First-principles data

Zn2Sn2As3P in C2 by r2SCAN+rVV10 => aa component of the lattice thermal conductivity tensor at 300 K (BTE with r2SCAN force constants) 18.81 W/(m·K), lattice thermal conductivity along the b axis at 300 K (BTE, r2SCAN) 18.72 W/(m·K), lattice thermal conductivity along [001] at 300 K obtained by solving the BTE with r2SCAN force constants 17.57 W/(m·K), mean free path above which phonons carry half of the heat at 300 K (Boltzmann transport, r²SCAN) 335.2 nm, isotropic average of the lattice thermal conductivity tensor at 300 K without isotopic disorder (phonon Boltzmann equation, r2SCAN meta-GGA) 19.08 W/(m·K), 4ph scattering rate Γ_4ph normalised by the total rate for heat-carrying modes at 300 K (BTE with r2SCAN force constants) 10.0 %; vs experiment: ZnSnP0.5As1.5 (alloy, I-42d): thermal conductivity 2.8 W/(m K) (300 K, flash thermal diffusivity)
ZrSrTeO6 in P312 by r2SCAN meta-GGA => aa component of the lattice thermal conductivity tensor at 300 K (BTE with r2SCAN force constants) 6.03 W/(m·K), lattice thermal conductivity along the b axis at 300 K (BTE, r2SCAN) 6.03 W/(m·K), lattice thermal conductivity along [001] at 300 K obtained by solving the BTE with r2SCAN force constants 3.41 W/(m·K), mean free path above which phonons carry half of the heat at 300 K (Boltzmann transport, r²SCAN) 24.4 nm, isotropic average of the lattice thermal conductivity tensor at 300 K without isotopic disorder (phonon Boltzmann equation, r2SCAN meta-GGA) 5.21 W/(m·K), 4ph scattering rate Γ_4ph normalised by the total rate for heat-carrying modes at 300 K (BTE with r2SCAN force constants) 5.7 %
CuAu-ordered copper indium sulfide in P-4m2 by r2SCAN meta-GGA => aa component of the lattice thermal conductivity tensor at 300 K (BTE with r2SCAN force constants) 10.00 W/(m·K), lattice thermal conductivity along the b axis at 300 K (BTE, r2SCAN) 10.00 W/(m·K), lattice thermal conductivity along [001] at 300 K obtained by solving the BTE with r2SCAN force constants 8.54 W/(m·K), mean free path above which phonons carry half of the heat at 300 K (Boltzmann transport, r²SCAN) 174.9 nm, isotropic average of the lattice thermal conductivity tensor at 300 K without isotopic disorder (phonon Boltzmann equation, r2SCAN meta-GGA) 9.57 W/(m·K), 4ph scattering rate Γ_4ph normalised by the total rate for heat-carrying modes at 300 K (BTE with r2SCAN force constants) 22.8 %; vs experiment: CuInS2 (chalcopyrite, I-42d): thermal conductivity 3.7 W/(m K)
BiSnRb in I-42d by r2SCAN meta-GGA => aa component of the lattice thermal conductivity tensor at 300 K (BTE with r2SCAN force constants) 0.29 W/(m·K), lattice thermal conductivity along the b axis at 300 K (BTE, r2SCAN) 0.29 W/(m·K), lattice thermal conductivity along [001] at 300 K obtained by solving the BTE with r2SCAN force constants 0.28 W/(m·K), mean free path above which phonons carry half of the heat at 300 K (Boltzmann transport, r²SCAN) 22.0 nm, isotropic average of the lattice thermal conductivity tensor at 300 K without isotopic disorder (phonon Boltzmann equation, r2SCAN meta-GGA) 0.29 W/(m·K), 4ph scattering rate Γ_4ph normalised by the total rate for heat-carrying modes at 300 K (BTE with r2SCAN force constants) 10.9 %
ordered Ga0.5Al0.5F3 in C2/m by r2SCAN meta-GGA => aa component of the lattice thermal conductivity tensor at 300 K (BTE with r2SCAN force constants) 5.31 W/(m·K), lattice thermal conductivity along the b axis at 300 K (BTE, r2SCAN) 6.28 W/(m·K), lattice thermal conductivity along [001] at 300 K obtained by solving the BTE with r2SCAN force constants 7.22 W/(m·K), mean free path above which phonons carry half of the heat at 300 K (Boltzmann transport, r²SCAN) 22.4 nm, isotropic average of the lattice thermal conductivity tensor at 300 K without isotopic disorder (phonon Boltzmann equation, r2SCAN meta-GGA) 6.28 W/(m·K), 4ph scattering rate Γ_4ph normalised by the total rate for heat-carrying modes at 300 K (BTE with r2SCAN force constants) 7.5 %
DyKTe2 in R-3m by r2SCAN+rVV10 => aa component of the lattice thermal conductivity tensor at 300 K (BTE with r2SCAN force constants) 3.65 W/(m·K), lattice thermal conductivity along the b axis at 300 K (BTE, r2SCAN) 3.65 W/(m·K), lattice thermal conductivity along [001] at 300 K obtained by solving the BTE with r2SCAN force constants 1.98 W/(m·K), mean free path above which phonons carry half of the heat at 300 K (Boltzmann transport, r²SCAN) 18.7 nm, isotropic average of the lattice thermal conductivity tensor at 300 K without isotopic disorder (phonon Boltzmann equation, r2SCAN meta-GGA) 3.15 W/(m·K), 4ph scattering rate Γ_4ph normalised by the total rate for heat-carrying modes at 300 K (BTE with r2SCAN force constants) 12.0 %
InAl3As4 in I-42m by r2SCAN+rVV10 => aa component of the lattice thermal conductivity tensor at 300 K (BTE with r2SCAN force constants) 25.78 W/(m·K), lattice thermal conductivity along the b axis at 300 K (BTE, r2SCAN) 25.78 W/(m·K), lattice thermal conductivity along [001] at 300 K obtained by solving the BTE with r2SCAN force constants 19.15 W/(m·K), mean free path above which phonons carry half of the heat at 300 K (Boltzmann transport, r²SCAN) 345.8 nm, isotropic average of the lattice thermal conductivity tensor at 300 K without isotopic disorder (phonon Boltzmann equation, r2SCAN meta-GGA) 23.63 W/(m·K), 4ph scattering rate Γ_4ph normalised by the total rate for heat-carrying modes at 300 K (BTE with r2SCAN force constants) 12.9 %
AlCdCuTe3 in Cm by r2SCAN+rVV10 => aa component of the lattice thermal conductivity tensor at 300 K (BTE with r2SCAN force constants) 5.00 W/(m·K), lattice thermal conductivity along the b axis at 300 K (BTE, r2SCAN) 6.36 W/(m·K), lattice thermal conductivity along [001] at 300 K obtained by solving the BTE with r2SCAN force constants 5.23 W/(m·K), mean free path above which phonons carry half of the heat at 300 K (Boltzmann transport, r²SCAN) 135.8 nm, isotropic average of the lattice thermal conductivity tensor at 300 K without isotopic disorder (phonon Boltzmann equation, r2SCAN meta-GGA) 5.62 W/(m·K), 4ph scattering rate Γ_4ph normalised by the total rate for heat-carrying modes at 300 K (BTE with r2SCAN force constants) 17.8 %
Sn2ZrO6 in Pmn21 by r2SCAN meta-GGA => aa component of the lattice thermal conductivity tensor at 300 K (BTE with r2SCAN force constants) 33.76 W/(m·K), lattice thermal conductivity along the b axis at 300 K (BTE, r2SCAN) 18.95 W/(m·K), lattice thermal conductivity along [001] at 300 K obtained by solving the BTE with r2SCAN force constants 21.80 W/(m·K), mean free path above which phonons carry half of the heat at 300 K (Boltzmann transport, r²SCAN) 61.3 nm, isotropic average of the lattice thermal conductivity tensor at 300 K without isotopic disorder (phonon Boltzmann equation, r2SCAN meta-GGA) 25.58 W/(m·K), 4ph scattering rate Γ_4ph normalised by the total rate for heat-carrying modes at 300 K (BTE with r2SCAN force constants) 4.0 %
B2AsP in I-42d by r2SCAN meta-GGA => aa component of the lattice thermal conductivity tensor at 300 K (BTE with r2SCAN force constants) 262.76 W/(m·K), lattice thermal conductivity along the b axis at 300 K (BTE, r2SCAN) 262.76 W/(m·K), lattice thermal conductivity along [001] at 300 K obtained by solving the BTE with r2SCAN force constants 263.27 W/(m·K), mean free path above which phonons carry half of the heat at 300 K (Boltzmann transport, r²SCAN) 743.5 nm, isotropic average of the lattice thermal conductivity tensor at 300 K without isotopic disorder (phonon Boltzmann equation, r2SCAN meta-GGA) 274.17 W/(m·K), 4ph scattering rate Γ_4ph normalised by the total rate for heat-carrying modes at 300 K (BTE with r2SCAN force constants) 3.5 %
W2NdCsO8 in C2/c by r2SCAN meta-GGA => aa component of the lattice thermal conductivity tensor at 300 K (BTE with r2SCAN force constants) 2.95 W/(m·K), lattice thermal conductivity along the b axis at 300 K (BTE, r2SCAN) 2.75 W/(m·K), lattice thermal conductivity along [001] at 300 K obtained by solving the BTE with r2SCAN force constants 3.35 W/(m·K), mean free path above which phonons carry half of the heat at 300 K (Boltzmann transport, r²SCAN) 20.5 nm, isotropic average of the lattice thermal conductivity tensor at 300 K without isotopic disorder (phonon Boltzmann equation, r2SCAN meta-GGA) 3.00 W/(m·K), 4ph scattering rate Γ_4ph normalised by the total rate for heat-carrying modes at 300 K (BTE with r2SCAN force constants) 6.0 %
ZnCu2SiSe2S2 in C2 by r2SCAN meta-GGA => aa component of the lattice thermal conductivity tensor at 300 K (BTE with r2SCAN force constants) 5.67 W/(m·K), lattice thermal conductivity along the b axis at 300 K (BTE, r2SCAN) 5.68 W/(m·K), lattice thermal conductivity along [001] at 300 K obtained by solving the BTE with r2SCAN force constants 5.82 W/(m·K), mean free path above which phonons carry half of the heat at 300 K (Boltzmann transport, r²SCAN) 174.7 nm, isotropic average of the lattice thermal conductivity tensor at 300 K without isotopic disorder (phonon Boltzmann equation, r2SCAN meta-GGA) 5.76 W/(m·K), 4ph scattering rate Γ_4ph normalised by the total rate for heat-carrying modes at 300 K (BTE with r2SCAN force constants) 12.1 %
Al2SeO6 in Pnnm by r2SCAN meta-GGA => aa component of the lattice thermal conductivity tensor at 300 K (BTE with r2SCAN force constants) 22.65 W/(m·K), lattice thermal conductivity along the b axis at 300 K (BTE, r2SCAN) 30.23 W/(m·K), lattice thermal conductivity along [001] at 300 K obtained by solving the BTE with r2SCAN force constants 28.28 W/(m·K), mean free path above which phonons carry half of the heat at 300 K (Boltzmann transport, r²SCAN) 70.1 nm, isotropic average of the lattice thermal conductivity tensor at 300 K without isotopic disorder (phonon Boltzmann equation, r2SCAN meta-GGA) 27.65 W/(m·K), 4ph scattering rate Γ_4ph normalised by the total rate for heat-carrying modes at 300 K (BTE with r2SCAN force constants) 1.7 %
ilmenite-type VCuO3 in R-3 by r2SCAN meta-GGA => aa component of the lattice thermal conductivity tensor at 300 K (BTE with r2SCAN force constants) 4.63 W/(m·K), lattice thermal conductivity along the b axis at 300 K (BTE, r2SCAN) 4.63 W/(m·K), lattice thermal conductivity along [001] at 300 K obtained by solving the BTE with r2SCAN force constants 2.74 W/(m·K), mean free path above which phonons carry half of the heat at 300 K (Boltzmann transport, r²SCAN) 16.5 nm, isotropic average of the lattice thermal conductivity tensor at 300 K without isotopic disorder (phonon Boltzmann equation, r2SCAN meta-GGA) 4.01 W/(m·K), 4ph scattering rate Γ_4ph normalised by the total rate for heat-carrying modes at 300 K (BTE with r2SCAN force constants) 20.7 %
ordered Hg0.5Cd0.5Te in P3m1 by r2SCAN meta-GGA => aa component of the lattice thermal conductivity tensor at 300 K (BTE with r2SCAN force constants) 1.14 W/(m·K), lattice thermal conductivity along the b axis at 300 K (BTE, r2SCAN) 1.14 W/(m·K), lattice thermal conductivity along [001] at 300 K obtained by solving the BTE with r2SCAN force constants 1.04 W/(m·K), mean free path above which phonons carry half of the heat at 300 K (Boltzmann transport, r²SCAN) 19.9 nm, isotropic average of the lattice thermal conductivity tensor at 300 K without isotopic disorder (phonon Boltzmann equation, r2SCAN meta-GGA) 1.11 W/(m·K), 4ph scattering rate Γ_4ph normalised by the total rate for heat-carrying modes at 300 K (BTE with r2SCAN force constants) 43.6 %
V5Se2S6 in C2/m by r2SCAN meta-GGA (remark: without scattering by spins) => aa component of the lattice thermal conductivity tensor at 300 K (BTE with r2SCAN force constants) 5.65 W/(m·K), lattice thermal conductivity along the b axis at 300 K (BTE, r2SCAN) 9.29 W/(m·K), lattice thermal conductivity along [001] at 300 K obtained by solving the BTE with r2SCAN force constants 8.39 W/(m·K), isotropic average of the lattice thermal conductivity tensor at 300 K without isotopic disorder (phonon Boltzmann equation, r2SCAN meta-GGA) 8.51 W/(m·K), lattice thermal conductivity along the most conductive direction at 300 K (BTE, r2SCAN) 10.31 W/(m·K)
ZnSnN2 in P3m1 by r2SCAN meta-GGA => aa component of the lattice thermal conductivity tensor at 300 K (BTE with r2SCAN force constants) 7.36 W/(m·K), lattice thermal conductivity along the b axis at 300 K (BTE, r2SCAN) 7.36 W/(m·K), lattice thermal conductivity along [001] at 300 K obtained by solving the BTE with r2SCAN force constants 8.15 W/(m·K), mean free path above which phonons carry half of the heat at 300 K (Boltzmann transport, r²SCAN) 36.2 nm, isotropic average of the lattice thermal conductivity tensor at 300 K without isotopic disorder (phonon Boltzmann equation, r2SCAN meta-GGA) 7.74 W/(m·K), 4ph scattering rate Γ_4ph normalised by the total rate for heat-carrying modes at 300 K (BTE with r2SCAN force constants) 10.9 %
Ge2Te3 in R-3 by r2SCAN+rVV10 => aa component of the lattice thermal conductivity tensor at 300 K (BTE with r2SCAN force constants) 0.93 W/(m·K), lattice thermal conductivity along the b axis at 300 K (BTE, r2SCAN) 0.93 W/(m·K), lattice thermal conductivity along [001] at 300 K obtained by solving the BTE with r2SCAN force constants 0.50 W/(m·K), mean free path above which phonons carry half of the heat at 300 K (Boltzmann transport, r²SCAN) 59.6 nm, isotropic average of the lattice thermal conductivity tensor at 300 K without isotopic disorder (phonon Boltzmann equation, r2SCAN meta-GGA) 0.79 W/(m·K), 4ph scattering rate Γ_4ph normalised by the total rate for heat-carrying modes at 300 K (BTE with r2SCAN force constants) 7.0 %
InCuTeS in I212121 by r2SCAN+rVV10 => aa component of the lattice thermal conductivity tensor at 300 K (BTE with r2SCAN force constants) 6.07 W/(m·K), lattice thermal conductivity along the b axis at 300 K (BTE, r2SCAN) 5.79 W/(m·K), lattice thermal conductivity along [001] at 300 K obtained by solving the BTE with r2SCAN force constants 4.57 W/(m·K), mean free path above which phonons carry half of the heat at 300 K (Boltzmann transport, r²SCAN) 100.6 nm, isotropic average of the lattice thermal conductivity tensor at 300 K without isotopic disorder (phonon Boltzmann equation, r2SCAN meta-GGA) 5.54 W/(m·K), 4ph scattering rate Γ_4ph normalised by the total rate for heat-carrying modes at 300 K (BTE with r2SCAN force constants) 19.5 %
ZnGeO3 in Pnma by r2SCAN meta-GGA => aa component of the lattice thermal conductivity tensor at 300 K (BTE with r2SCAN force constants) 6.90 W/(m·K), lattice thermal conductivity along the b axis at 300 K (BTE, r2SCAN) 7.04 W/(m·K), lattice thermal conductivity along [001] at 300 K obtained by solving the BTE with r2SCAN force constants 6.65 W/(m·K), mean free path above which phonons carry half of the heat at 300 K (Boltzmann transport, r²SCAN) 29.8 nm, isotropic average of the lattice thermal conductivity tensor at 300 K without isotopic disorder (phonon Boltzmann equation, r2SCAN meta-GGA) 6.99 W/(m·K), 4ph scattering rate Γ_4ph normalised by the total rate for heat-carrying modes at 300 K (BTE with r2SCAN force constants) 15.1 %
Be2MgS3 in Cc by r2SCAN+rVV10 => aa component of the lattice thermal conductivity tensor at 300 K (BTE with r2SCAN force constants) 22.19 W/(m·K), lattice thermal conductivity along the b axis at 300 K (BTE, r2SCAN) 19.92 W/(m·K), lattice thermal conductivity along [001] at 300 K obtained by solving the BTE with r2SCAN force constants 21.46 W/(m·K), mean free path above which phonons carry half of the heat at 300 K (Boltzmann transport, r²SCAN) 139.1 nm, isotropic average of the lattice thermal conductivity tensor at 300 K without isotopic disorder (phonon Boltzmann equation, r2SCAN meta-GGA) 21.25 W/(m·K), 4ph scattering rate Γ_4ph normalised by the total rate for heat-carrying modes at 300 K (BTE with r2SCAN force constants) 5.0 %
ScBiTeO6 in P-31c by r2SCAN meta-GGA => aa component of the lattice thermal conductivity tensor at 300 K (BTE with r2SCAN force constants) 3.60 W/(m·K), lattice thermal conductivity along the b axis at 300 K (BTE, r2SCAN) 3.60 W/(m·K), lattice thermal conductivity along [001] at 300 K obtained by solving the BTE with r2SCAN force constants 3.29 W/(m·K), mean free path above which phonons carry half of the heat at 300 K (Boltzmann transport, r²SCAN) 13.9 nm, isotropic average of the lattice thermal conductivity tensor at 300 K without isotopic disorder (phonon Boltzmann equation, r2SCAN meta-GGA) 3.51 W/(m·K), 4ph scattering rate Γ_4ph normalised by the total rate for heat-carrying modes at 300 K (BTE with r2SCAN force constants) 10.0 %
PdPo7O16 in P1 by r2SCAN meta-GGA => aa component of the lattice thermal conductivity tensor at 300 K (BTE with r2SCAN force constants) 1.64 W/(m·K), lattice thermal conductivity along the b axis at 300 K (BTE, r2SCAN) 1.88 W/(m·K), lattice thermal conductivity along [001] at 300 K obtained by solving the BTE with r2SCAN force constants 1.43 W/(m·K), mean free path above which phonons carry half of the heat at 300 K (Boltzmann transport, r²SCAN) 12.3 nm, isotropic average of the lattice thermal conductivity tensor at 300 K without isotopic disorder (phonon Boltzmann equation, r2SCAN meta-GGA) 1.65 W/(m·K), 4ph scattering rate Γ_4ph normalised by the total rate for heat-carrying modes at 300 K (BTE with r2SCAN force constants) 13.0 %
CdHg2MgSe4 in I-42m by r2SCAN+rVV10 => aa component of the lattice thermal conductivity tensor at 300 K (BTE with r2SCAN force constants) 0.72 W/(m·K), lattice thermal conductivity along the b axis at 300 K (BTE, r2SCAN) 0.72 W/(m·K), lattice thermal conductivity along [001] at 300 K obtained by solving the BTE with r2SCAN force constants 0.38 W/(m·K), mean free path above which phonons carry half of the heat at 300 K (Boltzmann transport, r²SCAN) 5.5 nm, isotropic average of the lattice thermal conductivity tensor at 300 K without isotopic disorder (phonon Boltzmann equation, r2SCAN meta-GGA) 0.61 W/(m·K), 4ph scattering rate Γ_4ph normalised by the total rate for heat-carrying modes at 300 K (BTE with r2SCAN force constants) 40.5 %